DFT results

PBE gives Cr3 P2 Ru3 (Pm) (in the unit cell of Mo3Ru3P2) (remark: doubtful) a density of states within about 0.2 eV of the Fermi level of 0.975 states/eV per atom, a spin polarisation near the Fermi level of 0.92 % and a largest spin moment on one atom of 2.209 μB.
WC predicts that delta-Al3Pd2 (P-3m1) (remark: doubtful: it includes the strain energy of another functional's geometry) has an energy of formation of -0.79 eV/atom.
PET-MAD-S 1.6 (machine-learned potential) predicts that Ba1 In6 Zr1 (P4/mmm) has a bulk modulus of 49 GPa.
MACE-MPA-0 (machine-learned potential) gives Cd1 Cl6 Cs2 Sn1 (P4/mmm) a volume of 32.9 Å³/atom.
r2SCAN predicts that K3TaNb2O9 (Amm2) has a longest distance from K to its first shell of neighbours of 2.952 Å.
PBE+D3(BJ) gives F2 P2 Pt1 Zr1 (Pm) a density of 5.952 g/cm³, a mean distance to the nearest neighbour of 2.158 Å, a lattice constant a of 4.605 Å, a lattice constant b of 3.607 Å, a lattice constant c of 6.492 Å and a β of the conventional cell of 92.02 °.
PBEsol predicts that K4 P2 Zn1 (R-3m) (-0.5% (0001) biaxial strain) has a lattice constant a of 5.549 Å, a lattice constant c of 25.96 Å, a density of 2.041 g/cm³, a mean distance to the nearest neighbour of 2.806 Å, a shortest distance from K to its first shell of neighbours of 3.212 Å and a longest distance from K to its first shell of neighbours of 3.864 Å. When unstrained K4 P2 Zn1 (R-3m) is measured, a = 5.664, c = 26.101 Å (diffraction).
PBE predicts that nickeline (nickel monoarsenide) (+1% (10-10) biaxial strain) has a density of states within about 0.2 eV of the Fermi level of 0.559 states/eV per atom, a mean Fermi velocity of 5.453 10⁵ m/s, an energy relative to the unstrained cell of 1.224 meV/atom and a mean in-plane stress, positive in tension of 1.574 GPa.
PBE predicts that B1 Hf4 N1 Ru2 (P-3m1) has a density of states within about 0.2 eV of the Fermi level of 0.727 states/eV per atom.
PBE gives Cu2 Ni1 Ru1 (Cm) (+2% equibiaxial strain in (100), other strain components zero) a theoretical band gap of 0.00 eV.
PET-OMat-S (machine-learned potential) predicts that B2 RuAl (Pm-3m) (at 6 GPa) (remark: without LO-TO splitting) has a top optical phonon of 324 cm-1.
PBE gives Cd1 Co1 O3 (P4/mmm) (8 GPa) a net moment of 0.44 μB/atom.
PBEsol+D3(BJ) gives SnSSe (C2/m) (+1% uniaxial strain along [010]) a mean electron mass of 0.32 m_e.
r2SCAN gives Al1 In1 S3 (P63/mmc) a hole mass (harmonic mean over directions) of 0.883 m_e.
PBE gives 4H-germanium (P63/mmc) (1.5 GPa) a volume of 23.4 Å³/atom. Experimentally, Ge (Fd-3m) at ambient pressure has a volume of 22.64 Å³/atom (298 K, diffraction).
LDA predicts that V1 Y1 Zr2 (P3m1) (in the unit cell of YHfZr2) has a net moment of 0.36 μB/atom.
r2SCAN predicts that ZrGeO4 (zirconium orthogermanate) (R-3m) (shear strain of +1.2% between the [1-100] and [0001] directions) (remark: doubtful) has a hole mass (harmonic mean over directions) of 2.594 m_e.
SevenNet-0 (machine-learned potential) gives B2 ScCu a volume of 17.2 Å³/atom. When ScCu (Pm-3m) is measured, the volume is 17.26 Å³/atom (diffraction).
PBE+D3(BJ) predicts that ordered Hf0.2Ti0.8Se2 (P-3m1) has a density of states within about 0.4 eV of the Fermi level of 0.295 states/eV per atom.
r2SCAN predicts that hexagonal YAlO3 (P63/mmc) (-2.4% uniaxial strain along [1-100], other dimensions held) has a mean distance to the nearest neighbour of 1.913 Å, a shortest distance from Y to its first shell of neighbours of 2.224 Å and a longest distance from Y to its first shell of neighbours of 2.235 Å.
Stillinger-Weber (force field) gives Cd1 Hg1 Se1 Te1 (R3m) (+2% (0001) biaxial strain) an energy relative to the unstrained cell of 6.336 meV/atom and a mean in-plane stress, positive in tension of 1.631 GPa.
WC predicts that AlNbO4 (aluminium niobate) (P2/c) (remark: doubtful) has a hole mass (harmonic mean over directions) of 2.295 m_e.
PBEsol gives C3 N4 Ti7 (I4mm) (+2% (001) biaxial strain) a density of states within about 0.4 eV of the Fermi level of 0.333 states/eV per atom, an energy relative to the unstrained cell of 14.65 meV/atom and a mean in-plane stress, positive in tension of 11.84 GPa.
PET-OMat-S (machine-learned potential) gives Co2 Fe3 (Fmmm) (+1.5% (001) biaxial strain) a volume of 11.6 Å³/atom.